Simulation summary

1. brannerite-type cadmium metavanadate, +1% biaxial strain parallel to (010): AM05 volume 12.0 Å³/atom [measured: unstrained CdV2O6 (C2/m): volume 12.01 Å³/atom (diffraction)]
2. Bi1 Ge2 S5 Sb1, two-dimensional crystal, biaxially strained in plane by +2.25%: PW91 (remark: doubtful) ionization potential 5.62 eV
3. Mo3ReS6Se2 (P3m1): PBE+D3(BJ) lattice constant a 3.160 Å, lattice constant c 24.46 Å, density 6.469 g/cm³, mean distance to the nearest neighbour 2.419 Å, shortest distance from S to its first shell of neighbours 2.365 Å, longest distance from S to its first shell of neighbours 2.403 Å
4. alpha-germanium(II) telluride, -1.6% biaxial strain parallel to (0001): GGA-PBE energy relative to the unstrained cell 4.335 meV/atom, mean in-plane stress, positive in tension -1.477 GPa
5. Mg1 O4 Sn3 (Amm2, #38), -0.8% biaxial strain parallel to (001): PBE+D3(BJ) longest distance from O to its first shell of neighbours 2.237 Å, strain normal to the (001) plane 0.576 %
6. Ca1 S1 Sr1 Te1 (R3m, #160), -2% [0001] uniaxial strain: MACE-MPA-0 (machine-learned potential) energy relative to the unstrained cell 1.947 meV/atom, uniaxial stress, positive in tension -1.025 GPa
7. nickelous bromide (R-3m, #166), +2.4% biaxial strain parallel to (0001): r2SCAN+rVV10 largest spin moment on one atom 1.517 μB, energy relative to the unstrained cell 8.775 meV/atom, mean in-plane stress, positive in tension 2.490 GPa [measured: unstrained NiBr2 (R-3m): ordered moment 2 μB (for Ni)]
8. C3 Pb2 Ti1 (P3m1, #156): GGA-PBEsol density of states within about 0.2 eV of the Fermi level 0.556 states/eV per atom